Calculated properties

We ran r2SCAN meta-GGA on AgNi8In3 in R3m, #160 (+0.5% biaxial strain in the (10-10) plane) and found that its lattice constant c is 23.81 Å, its density is 9.532 g/cm³, its mean distance to the nearest neighbour is 2.531 Å, its shortest distance from Ni to its first shell of neighbours is 2.396 Å, its longest distance from Ni to its first shell of neighbours is 2.446 Å and its strain normal to the (10-10) plane is -0.590 %.

When Zr5O8 in R-3m, #166 is calculated with WC, the density of states within about 0.4 eV of the Fermi level is 0.234 states/eV per atom.

We ran HSE06 hybrid DFT on zinc-blende CoN (-1% biaxial strain in the (110) plane) and found that its calculated band gap is 0.00 eV.

When Rb2SnH5F in I4mm (+2.25% uniaxial strain along [100]) is calculated with r2SCAN meta-GGA, the median energy of the optical transitions is 8.045 eV, the energy relative to the unstrained cell is 0.440 meV/atom and the uniaxial stress, positive in tension is 0.457 GPa.

We ran HSE06 hybrid DFT on K2CaPbBr6 in Fm-3m, #225 and found that its calculated band gap is 4.63 eV.

We ran HSE06 hybrid DFT on Na2AgTlF6 in R3 (-3% biaxial strain in the (11-20) plane) (remark: doubtful) and found that its hole mass (harmonic mean over directions) is 9.135 m_e.

When LaHfPO6 in P312, #149 (on the lattice of LaHfSbO6) is calculated with HSE12s, the calculated band gap is 4.58 eV.

When AlGaTe2 in Cm (+1.5% biaxial strain in the (001) plane) is calculated with rVV10, the volume is 32.6 Å³/atom.

When Lu3C2 in P-3m1, #164 is calculated with r2SCAN+SOC, the energy of formation is -0.56 eV/atom.

When SnGa4S7 in Pc, #7 (-2% biaxial strain in the (001) plane) is calculated with r2SCAN meta-GGA (remark: doubtful), the mean electron mass is 0.57 m_e.

When InSe (P63/mmc) is measured, the band gap is 1.28 eV. When β-InSe in P6_3/mmc, #194 (started as P63/mmc) is calculated with DD-r2SCANH, the calculated band gap is 1.55 eV.

When Hg4SSeTe2 in I-4 (+2.4% biaxial strain in the (100) plane) is calculated with DFT (PBEsol), the volume is 31.0 Å³/atom.